DFT results

RhSn2 in I4/mcm, #140, +1% equibiaxial strain in (110) | HSE06 | calculated band gap: 0.0 eV [experimental value: unstrained RhSn2 (C16, I4/mcm): band gap 0 eV (a metal, no gap)]
LaTe2 in C2/m, +0.75% uniaxial strain along [100] | HSE06 | calculated band gap: 1.0 eV
ordered Ge0.5Sn0.5O2 in Cmmm, #65 | r2SCAN (remark: without LO-TO splitting) | highest zone-center phonon frequency: 808 cm⁻¹
ordered SiS0.5Te1.5 in Cm, #8 | HSE06+D3 | highest zone-centre vibration of the computed cell: 538.2 cm⁻¹
Mg2Rh4GaSi in P4/mmm, #123 | AM05 (remark: doubtful: it includes the strain energy of another functional's geometry) | formation energy: -0.7 eV per atom
RbNa2H3 in Immm, #71, ε_[001] = +1.5%, uniaxial | LDA | volume: 17 Å³ per atom
Be4Se3O in P-43m, #215, ε_[110] = +1%, uniaxial | r2SCAN (remark: without LO-TO splitting) | highest zone-center phonon frequency: 656 cm⁻¹
Zr6PtBi2 in P-62m | PBEsol | volume: 22 Å³ per atom
Zr3N2 in R-3m, #166, [1-100] axis strained by +2.4%, remaining dimensions unchanged | r2SCAN | lowest optical phonon at the zone centre (negative if imaginary): 101.1 cm⁻¹
PN2F5 in P1, #1 | HSE06+D3(BJ) (remark: doubtful) | mean electron effective mass: 2.85 electron masses
Ti3MoIn2 in P4/mmm, #123 | r2SCAN | calculated band gap: 0.0 eV
RhCu2 in Fd-3m | PBEsol | volume: 12 Å³ per atom
Ag4AuSn in C2, #5 | HSE06 | volume: 18 Å³ per atom
Ti3Sb in Pm-3n, #223 | r2SCAN | volume: 18 Å³ per atom [experimental value: volume 17.76 Å³/atom (diffraction)]
CdIn2SiN4 in I-42m, #121 | PBEsol (remark: without LO-TO splitting) | highest zone-center phonon frequency: 771 cm⁻¹
Hf2Sn3S10 in P-3m1, #164 | HSE06+D3(BJ) | volume: 22 Å³ per atom